Calculated properties

With PBEsol, we obtain for YScTi2O7 (C2) (+2% uniaxial strain along [100]) a lattice parameter a of 6.642 angstrom, a unit cell dimension b of 8.969 angstrom, a lattice parameter c of 5.152 angstrom, a calculated density of 3.753 g/cc, a mean nearest-neighbour distance of 1.887 angstrom and a minimum first-shell distance around Sc of 2.083 angstrom. Calculations on cubic Gd1 Hg1 Mg1 Pt1 (F-43m) (at 3 GPa) with PBE yield a lattice parameter a of 6.920 angstrom, a calculated density of 11.57 g/cc, a mean nearest-neighbour distance of 2.997 angstrom, a minimum first-shell distance around Gd of 2.997 angstrom, a d_max from Gd to its first coordination shell of 2.997 angstrom and a relative change in volume ΔV/V_0 of -3.375 %. With PBE, we obtain for rhombohedral Li2 Mn1 O8 V3 (R3m) (at 2 GPa, started as R3m) a lattice parameter a of 5.767 angstrom, a lattice parameter c of 14.71 angstrom, a calculated density of 4.111 g/cc, a mean nearest-neighbour distance of 1.937 angstrom and a shortest V nearest-neighbor distance of 1.889 angstrom. Calculations on GaAlAsSb (P3m1) (-0.8% uniaxial strain along [0001]) with PBE yield a lattice parameter a of 4.216 angstrom, a lattice parameter c of 6.895 angstrom, a calculated density of 4.590 g/cc, a mean nearest-neighbour distance of 2.538 angstrom, a minimum first-shell distance around Sb of 2.624 angstrom and a d_max from Sb to its first coordination shell of 2.690 angstrom. Calculations on rhombohedral LaGaO₃ (-1.5% biaxial strain in the (0001) plane) with PBEsol yield a lattice parameter a of 5.443 angstrom, a lattice parameter c of 13.42 angstrom, a calculated density of 7.427 g/cc, a mean nearest-neighbour distance of 2.043 angstrom, a minimum first-shell distance around Ga of 1.958 angstrom and a d_max from Ga to its first coordination shell of 1.958 angstrom. When unstrained LaGaO3 (R-3c) is measured, a = 5.543, c = 13.433 Å (diffraction). When unstrained LaGaO3 (perovskite, Pnma) is measured, the density is 7.208 g/cm³ (from unit-cell volume). Calculations on a 2D form of Hf1 Se2 Te2 Zr1 with PBE yield a lattice parameter a of 3.829 angstrom, a unit cell dimension b of 6.732 angstrom, a mean nearest-neighbour distance of 2.764 angstrom, an out-of-plane distance between the outermost atoms of 3.743 angstrom, a minimum first-shell distance around Te of 2.905 angstrom and a d_max from Te to its first coordination shell of 2.911 angstrom. Calculations on orthorhombic Ba3 O12 Sn4 Sr1 (Pmm2) with PBEsol yield a lattice parameter a of 5.818 angstrom, a unit cell dimension b of 8.208 angstrom, a lattice parameter c of 5.846 angstrom, a calculated density of 6.938 g/cc and a mean nearest-neighbour distance of 2.190 angstrom. With PBE+D3(BJ), we obtain for trigonal S2 Ti1 (P-3m1) (+2.25% uniaxial strain along [11-20]) a lattice parameter a of 3.365 angstrom, a lattice parameter c of 5.493 angstrom, a calculated density of 3.409 g/cc, a mean nearest-neighbour distance of 2.403 angstrom, a minimum first-shell distance around S of 2.403 angstrom and a d_max from S to its first coordination shell of 2.421 angstrom. In the lab, unstrained S2 Ti1 (P-3m1) shows a = 3.407, c = 5.696 Å and a density of 3.22 g/cm³ (293 K). Calculations on trigonal Hf2 N3 Ti1 (P-3m1) (-4.5% biaxial strain in the (0001) plane) with PBEsol yield a lattice parameter a of 2.988 angstrom, a lattice parameter c of 7.892 angstrom, a calculated density of 12.16 g/cc, a mean nearest-neighbour distance of 2.154 angstrom, a minimum first-shell distance around Hf of 2.196 angstrom and a d_max from Hf to its first coordination shell of 2.205 angstrom. With PBEsol, we obtain for TiNbN2 (C2/m) (-2% biaxial strain in the (001) plane) a lattice parameter a of 12.97 angstrom, a unit cell dimension b of 2.963 angstrom, a lattice parameter c of 6.187 angstrom, a calculated density of 7.232 g/cc, a mean nearest-neighbour distance of 2.089 angstrom and a minimum first-shell distance around Ti of 2.057 angstrom. With PBE, we obtain for rhombohedral Cd7 S5 Se2 (R3m) (-1.5% biaxial strain in the (0001) plane) a lattice parameter a of 4.186 angstrom, a lattice parameter c of 73.86 angstrom, a calculated density of 4.913 g/cc, a mean nearest-neighbour distance of 2.580 angstrom, a minimum first-shell distance around Cd of 2.558 angstrom and a d_max from Cd to its first coordination shell of 2.675 angstrom. Calculations on hexagonal Ga5 Lu3 Ni1 (P-62m) (+1% uniaxial strain along [0001]) with PBE yield a lattice parameter a of 6.773 angstrom, a lattice parameter c of 4.217 angstrom, a calculated density of 9.239 g/cc, a mean nearest-neighbour distance of 2.687 angstrom, a minimum first-shell distance around Lu of 2.767 angstrom and a d_max from Lu to its first coordination shell of 3.553 angstrom. With PBEsol, we obtain for bcc K (remark: doubtful) a lattice parameter a of 5.211 angstrom, a mean nearest-neighbour distance of 4.513 angstrom and a shortest K nearest-neighbor distance of 4.513 angstrom. Experiment gives K (Im-3m) a = 5.344 Å. Calculations on orthorhombic Co2 Cu1 Ni1 (Pmm2) (-3.6% biaxial strain in the (001) plane) with PBEsol yield a lattice parameter a of 2.372 angstrom, a unit cell dimension b of 3.913 angstrom, a lattice parameter c of 4.407 angstrom, a calculated density of 9.746 g/cc, a mean nearest-neighbour distance of 2.372 angstrom and a minimum first-shell distance around Ni of 2.372 angstrom. Calculations on CuAu-I ordered InGaAs2 (P-4m2) with PBE yield a lattice parameter a of 4.216 angstrom, a lattice parameter c of 5.993 angstrom, a calculated density of 5.213 g/cc, a mean nearest-neighbour distance of 2.556 angstrom, a minimum first-shell distance around In of 2.650 angstrom and a d_max from In to its first coordination shell of 2.650 angstrom. Calculations on HfZrN (Cmmm) (-0.8% biaxial strain in the (100) plane) with PBEsol yield a lattice parameter a of 7.500 angstrom, a unit cell dimension b of 7.551 angstrom, a lattice parameter c of 3.221 angstrom, a calculated density of 10.33 g/cc, a mean nearest-neighbour distance of 2.222 angstrom and a minimum first-shell distance around N of 2.217 angstrom. With r2SCAN, we obtain for a 2D form of Mo1 S1 Se1 a lattice parameter a of 6.498 angstrom, a unit cell dimension b of 11.25 angstrom, a mean nearest-neighbour distance of 2.445 angstrom and an out-of-plane distance between the outermost atoms of 3.380 angstrom. With PBE, we obtain for HfZrO4 (P-4m2) (-1.6% uniaxial strain along [110]) a lattice parameter a of 3.584 angstrom, a lattice parameter c of 5.271 angstrom, a calculated density of 8.185 g/cc, a mean nearest-neighbour distance of 2.065 angstrom, a minimum first-shell distance around O of 2.060 angstrom and a d_max from O to its first coordination shell of 2.071 angstrom. With PBE, we obtain for monoclinic C3 Hf1 Mo1 Ta1 (C2/c) (-1% uniaxial strain along [010]) a lattice parameter a of 5.522 angstrom, a unit cell dimension b of 9.427 angstrom, a lattice parameter c of 5.510 angstrom, a calculated density of 12.07 g/cc, a mean nearest-neighbour distance of 2.214 angstrom and a minimum first-shell distance around C of 2.196 angstrom. Calculations on W4Se7Te (P3m1) (+1.5% biaxial strain in the (0001) plane) with PBE+D3(BJ) yield a lattice parameter a of 3.356 angstrom, a lattice parameter c of 25.68 angstrom, a calculated density of 9.386 g/cc, a mean nearest-neighbour distance of 2.563 angstrom, a minimum first-shell distance around Te of 2.712 angstrom and a d_max from Te to its first coordination shell of 2.712 angstrom. With PBE, we obtain for trigonal Mg6 S3 Se1 Te2 (P31m) (+0.5% biaxial strain in the (0001) plane) a lattice parameter a of 7.423 angstrom, a lattice parameter c of 6.865 angstrom, a calculated density of 2.921 g/cc, a mean nearest-neighbour distance of 2.540 angstrom, a minimum first-shell distance around Te of 2.748 angstrom and a d_max from Te to its first coordination shell of 2.825 angstrom. With r2SCAN, we obtain for hexagonal La5 Pb3 (P6₃/mcm) a lattice parameter a of 9.584 angstrom, a lattice parameter c of 7.136 angstrom, a calculated density of 7.700 g/cc, a mean nearest-neighbour distance of 3.329 angstrom, a minimum first-shell distance around La of 3.289 angstrom and a d_max from La to its first coordination shell of 4.255 angstrom. With PBEsol, we obtain for NiAs-type TiAs (-0.8% biaxial strain in the (0001) plane) a lattice parameter a of 3.583 angstrom, a lattice parameter c of 6.122 angstrom, a calculated density of 5.992 g/cc, a mean nearest-neighbour distance of 2.573 angstrom, a minimum first-shell distance around As of 2.573 angstrom and a d_max from As to its first coordination shell of 2.573 angstrom. Experiment gives unstrained TiAs (β, NiAs type, P63/mmc) a = 3.64, c = 6.15 Å. With PBE, we obtain for tetragonal Ge1 I6 Rb2 Sr1 (P4/mmm) (at 1.5 GPa) a lattice parameter a of 6.080 angstrom, a lattice parameter c of 12.11 angstrom, a calculated density of 4.052 g/cc, a mean nearest-neighbour distance of 3.215 angstrom and a mean bond length between the Rb site and its 12 nearest neighbours of 4.295 angstrom. Calculations on Ca2Cd6SiGe (P4mm) (-2.4% uniaxial strain along [001]) with PBEsol yield a lattice parameter a of 6.238 angstrom, a lattice parameter c of 5.864 angstrom, a calculated density of 6.223 g/cc, a mean nearest-neighbour distance of 2.749 angstrom, a minimum first-shell distance around Ge of 2.552 angstrom and a d_max from Ge to its first coordination shell of 2.743 angstrom. With PBE, we obtain for orthorhombic C2 N3 Nb5 (Immm) a lattice parameter a of 3.140 angstrom, a unit cell dimension b of 4.426 angstrom, a lattice parameter c of 15.83 angstrom, a calculated density of 8.008 g/cc, a mean nearest-neighbour distance of 2.198 angstrom and a minimum first-shell distance around N of 2.213 angstrom. Calculations on FeZn13 (C2/m) (+2% biaxial strain in the (001) plane) with PBE yield a lattice parameter a of 10.94 angstrom, a unit cell dimension b of 7.769 angstrom, a lattice parameter c of 5.023 angstrom, a calculated density of 7.186 g/cc, a mean nearest-neighbour distance of 2.576 angstrom and a minimum first-shell distance around Zn of 2.512 angstrom. As measured, FeZn13 (C2/m) has a = 10.862, b = 7.608, c = 5.061 Å (X-ray diffraction, on the paper's own axes). As measured, unstrained FeZn13 (monoclinic, C2/m) has a density of 7.18 g/cm³. With PBE+D3(BJ), we obtain for GaS (R-3m) (-1% uniaxial strain along [1-100]) a lattice parameter a of 3.592 angstrom, a lattice parameter c of 23.12 angstrom, a calculated density of 3.900 g/cc, a mean nearest-neighbour distance of 2.350 angstrom, a minimum first-shell distance around S of 2.350 angstrom and a d_max from S to its first coordination shell of 2.356 angstrom. In experiments on unstrained GaS (3-layer polytype, R-3m), a = 3.605, c = 23.45 Å (powder X-ray diffraction). In experiments on unstrained GaS (hexagonal, P63/mmc), the density is 3.75 g/cm³. With PBE, we obtain for rhombohedral F1 Mn2 N1 (R-3m) (remark: not the ground state) a lattice parameter a of 3.095 angstrom, a lattice parameter c of 15.42 angstrom, a calculated density of 5.567 g/cc and a mean nearest-neighbour distance of 2.111 angstrom. Calculations on trigonal Cr2 P4 Pd1 Ru1 (P-3m1) with PBE yield a lattice parameter a of 3.345 angstrom, a lattice parameter c of 11.33 angstrom, a calculated density of 6.585 g/cc, a mean nearest-neighbour distance of 2.360 angstrom, a minimum first-shell distance around P of 2.313 angstrom and a d_max from P to its first coordination shell of 2.612 angstrom. With r2SCAN, we obtain for monoclinic O5 Ti1 W1 (Pm) a lattice parameter a of 6.144 angstrom, a unit cell dimension b of 3.708 angstrom, a lattice parameter c of 7.357 angstrom, a calculated density of 6.183 g/cc, a mean nearest-neighbour distance of 1.857 angstrom and a lattice angle β of the conventional cell of 92.60 deg. With PBE, we obtain for cubic Cu1 O2 (Fd-3m) a lattice parameter a of 8.277 angstrom, a calculated density of 4.477 g/cc and a mean nearest-neighbour distance of 1.946 angstrom.